First-principles data

Nb2N3 (space group P-3m1), (10-10) surface, 5.2 Å film; PET-MAD-S 1.6 (machine-learned potential); E_surf 2.40 J/m2
BaSrPt₂Sb₆(110) slab (space group Amm2, #38), 5.3 Å thick layer; DFT (PBE); avg. NN distance rNN 2.800 Å; separation of the film's two opposite outermost atomic planes 3.795 Å; shortest nearest-neighbor distance 2.607 Å
CdHgSSe (space group P3m1), (11-20) surface, 4.3 Å film; DFT (PBE); CBM depth below vacuum 4.03 eV
TaTe₂ (tantalum ditelluride) (space group P6₃/mmc, #194), 2D sheet, 3-layer slab; PBE+D3(BJ); theoretical energy band gap 0.00 eV [measured: bulk TaTe2 (C2/m): band gap = 0 eV (metallic, no gap)]
3C-silver; DFT-LDA; density of states within about 0.4 eV of the Fermi energy 0.271 states/eV per atom
TiPdGe (space group P31m, #157), V_Ge⁰ (next to 6 Pd and 3 Ti), 27 atoms/cell; DFT (PBEsol); density of states within about 0.4 eV of the Fermi energy 0.669 states/eV per atom
Ca₄OF₆ (space group P4₂/nmc, #137); SevenNet-0 (machine-learned potential); enthalpy of formation -3.72 eV/atom
Co₂SbAsS₂(001) slab (space group P2₁, #4), 17.2 Å thick layer; PET-OMat-S (machine-learned potential); E_surf 0.77 J/m2
Sc₃AlN₄ (space group R3̄m, #166), V_N⁰ (next to 6 Sc), 32-atom host supercell, chemical potentials taken from the elemental phases; PET-OMat-S (machine-learned potential); energy of formation 3.89 eV
Ti₃VCN (space group Imm2, #44); PET-OMAD-S (machine-learned potential); enthalpy of formation -1.01 eV/atom
Cd₂SiO₄ (cadmium orthosilicate) (space group Fd3̄m, #227); BLYP; volume per atom 12.7 Å³/atom
FeCo3, (001) film, about 8 Å thick ({111} on the underlying cubic axes), with Cu for the outermost Fe; DFT (PBEsol); magnetic moment per atom 1.22 μB per atom
CsKSe (space group F-43m); SevenNet-0 (machine-learned potential); volume per atom 45.8 Å³/atom
α-lead(II) oxide (space group P4/nmm, #129), 2D sheet, number of layers: 1; LAK; E_vac − E_VBM 4.72 eV
AlIn₂Ga₃As₆ (space group P31m, #157); PBE+D3; mixing energy relative to InGaAs₂ and AlGaAs₂ in the P3m1 structure -5.208 meV per atom
BaSnF₄ (barium tetrafluorostannate) (space group P4/nmm, #129), 2D sheet, 2-layer slab; HSE06@PBE; E_vac − E_VBM 6.31 eV